When orthorhombic MnFe₂B₄ in #71 is calculated with r2SCAN+rVV10, the largest atomic magnetic moment is 2.38 μB, the spontaneous magnetization is 0.00 T, the abs((N_↑ − N_↓)/(N_↑ + N_↓)) at E_F is 0.00 % and the ferromagnetic stabilization energy relative to the lowest competing magnetic order is -32 meV per magnetic atom.
We ran DFT-r2SCAN on monoclinic Sc₇Ge₂Te₂ in #12 (remark: the magnetic order is undecided) and found that its largest atomic magnetic moment is 0.29 μB, its spontaneous magnetization is 0.07 T, its abs((N_↑ − N_↓)/(N_↑ + N_↓)) at E_F is 15 % and its ferromagnetic stabilization energy relative to the lowest competing magnetic order is 2 meV per magnetic atom.
We ran r2SCAN+U+rVV10 on orthorhombic CuSiO₃ in #51 and found that its largest atomic magnetic moment is 0.74 μB, its spontaneous magnetization is 0.00 T and its ferromagnetic stabilization energy relative to the lowest competing magnetic order is -2 meV per magnetic atom.
We ran DFT-r2SCAN on cubic Ni in #225 and found that its largest atomic magnetic moment is 0.81 μB, its spontaneous magnetization is 0.82 T and its abs((N_↑ − N_↓)/(N_↑ + N_↓)) at E_F is 76 %. As measured, it has an ordered moment of 0.6 μB (fcc, for Ni, 0 K, neutron diffraction) and a saturation magnetisation of 0.6 T (99% purity).
When Mn3FeCo4 in P4/mmm is calculated with DFT-r2SCAN, the largest atomic magnetic moment is 3.13 μB, the spontaneous magnetization is 2.172 T, the abs((N_↑ − N_↓)/(N_↑ + N_↓)) at E_F is 79 % and the ferromagnetic stabilization energy relative to the lowest competing magnetic order is 86 meV per magnetic atom.
When MnFe2Ge3 in Cmmm is calculated with DFT-r2SCAN, the largest atomic magnetic moment is 2.52 μB, the spontaneous magnetization is 0.00 T, the abs((N_↑ − N_↓)/(N_↑ + N_↓)) at E_F is 0.00 % and the ferromagnetic stabilization energy relative to the lowest competing magnetic order is -8 meV per magnetic atom.
We ran DFT-r2SCAN on Na2CuO2 in Cmc21 and found that its largest atomic magnetic moment is 0.59 μB, its spontaneous magnetization is 0.00 T and its ferromagnetic stabilization energy relative to the lowest competing magnetic order is -12 meV per magnetic atom.
When monoclinic BaV₃O₈ in #11 is calculated with r2SCAN+U, the largest atomic magnetic moment is 0.68 μB, the spontaneous magnetization is 0.00 T and the ferromagnetic stabilization energy relative to the lowest competing magnetic order is -2.1 meV per magnetic atom.
When cubic TaNi₄Ir in #216 is calculated with DFT-r2SCAN, the largest atomic magnetic moment is 0.41 μB, the spontaneous magnetization is 0.27 T, the abs((N_↑ − N_↓)/(N_↑ + N_↓)) at E_F is 19 % and the ferromagnetic stabilization energy relative to the lowest competing magnetic order is 12 meV per magnetic atom.
We ran DFT-r2SCAN on monoclinic Zr₃Co₂ in #12 (remark: the magnetic order is undecided) and found that its largest atomic magnetic moment is 1.00 μB, its spontaneous magnetization is 0.06 T and its abs((N_↑ − N_↓)/(N_↑ + N_↓)) at E_F is 11 %.
When tetragonal ScMnPt₂ in #123 is calculated with DFT-r2SCAN, the largest atomic magnetic moment is 4.01 μB, the spontaneous magnetization is 0.00 T, the abs((N_↑ − N_↓)/(N_↑ + N_↓)) at E_F is 0.00 % and the ferromagnetic stabilization energy relative to the lowest competing magnetic order is -91 meV per magnetic atom.
When monoclinic LiFeSiO₄ in #7 is calculated with r2SCAN+U, the largest atomic magnetic moment is 3.82 μB, the spontaneous magnetization is 0.00 T and the ferromagnetic stabilization energy relative to the lowest competing magnetic order is -7 meV per magnetic atom.
We ran DFT-r2SCAN on hexagonal NbFe₆Ge₆ in #191 and found that its largest atomic magnetic moment is 2.50 μB, its spontaneous magnetization is 0.00 T, its abs((N_↑ − N_↓)/(N_↑ + N_↓)) at E_F is 0.00 % and its ferromagnetic stabilization energy relative to the lowest competing magnetic order is -30 meV per magnetic atom. Experimentally, it has an ordered moment of 2.05 μB (for Fe, 2 K, powder neutron diffraction).
We ran DFT-PBEsol on rhombohedral Nb₆Fe₇ in #166 (remark: the magnetic order is undecided) and found that its largest atomic magnetic moment is 1.24 μB, its spontaneous magnetization is 0.00 T, its abs((N_↑ − N_↓)/(N_↑ + N_↓)) at E_F is 0.00 % and its ferromagnetic stabilization energy relative to the lowest competing magnetic order is -3 meV per magnetic atom.
When orthorhombic Hf₂Co₇ in #69 is calculated with DFT-r2SCAN, the largest atomic magnetic moment is 1.76 μB, the spontaneous magnetization is 0.98 T, the abs((N_↑ − N_↓)/(N_↑ + N_↓)) at E_F is 58 % and the ferromagnetic stabilization energy relative to the lowest competing magnetic order is 59 meV per magnetic atom.
When Cu7V6O19 in P-1 is calculated with r2SCAN+U+rVV10, the largest atomic magnetic moment is 0.66 μB, the spontaneous magnetization is 0.00 T and the ferromagnetic stabilization energy relative to the lowest competing magnetic order is -5 meV per magnetic atom.